DFT results

When orthorhombic Fe₄CoPdNi₂ [Amm2, orthorhombic] is calculated with PET-OMat-S (machine-learned potential), the bulk modulus B is 151 GPa.
We ran RPBE on tetragonal CdHgSe₂ [P4̄m2, tetragonal] and found that its bulk modulus B is 40 GPa.
When orthorhombic Hf₃Zr₃Al₂N₂ [Amm2, orthorhombic] ((100)-plane biaxial strain: +3.6%) is calculated with PET-OMat-S (machine-learned potential), the strain energy is 31.38 meV per atom and the mean in-plane stress σ∥ (positive = tensile) is 7.450 GPa.
We ran DFT (PBE) on ReFeCoNi [Pmmm] (remark: not the ground state) and found that its net magnetization is 0.3 μB/atom.
When trigonal HfNb₃Si₂C₆ [P3m1, trigonal] is calculated with SCAN, the calculated bandgap is 0.0 eV.
When brookite titania [Pbca, orthorhombic] is calculated with DFT (PBE), the calculated bandgap is 2.4 eV. Experiment gives TiO2 (Pbca) a band gap of 3.0 eV (brookite).
When rhombohedral Bi₄CrCo₃O₁₂ [R3, rhombohedral] is calculated with PBE+U, the formation energy from the elements is -1.5 eV atom⁻¹.
We ran DFT (PBE) on BaTiO3 [Amm2] (-4.5% biaxial strain in the (010) plane) and found that its a-axis lattice constant is 3.803 Å, its b lattice parameter is 5.938 Å, its lattice parameter c is 5.596 Å, its density is 6.129 g cm⁻³, its mean distance to the closest neighbouring atom is 2.040 Å and its smallest first-neighbour distance of barium is 2.670 Å. As measured, BaTiO3 (Amm2) has a = 3.99, b = 5.669, c = 5.682 Å (diffraction, on the paper's own axes). As measured, unstrained BaTiO3 (tetragonal, P4mm) has a density of 6.02 g/cm³ (calculated from crystal structure).
We ran DFT (PBEsol) on orthorhombic Ni₂GeSi [Pmm2, orthorhombic] (+1.5% [100] uniaxial strain) and found that its V/N is 12 A^3/atom.
We ran DFT (PBE) on trigonal CuGaOS [P3m1, trigonal] (remark: doubtful) and found that its average Fermi velocity is 3.310 10⁵ m/s.
When orthorhombic MgNb₂O₆ (magnesium niobate) [Cmmm, orthorhombic] is calculated with DFT (PBEsol) (remark: doubtful: it includes the strain energy of another functional's geometry), the formation energy from the elements is -2.7 eV atom⁻¹. Measurements on MgNb2O6 (Pbcn) find a formation enthalpy of -2576 kJ/mol (powder, DSC heat of reaction of MgO with Nb2O5).
When trigonal RuCo₂Si₆ [P3̄m1, trigonal] (-1.5% [0001] uniaxial strain) is calculated with MACE-MPA-0 (machine-learned potential), the strain energy is 1.330 meV per atom and the applied uniaxial stress (σ > 0 for tension) is -2.138 GPa.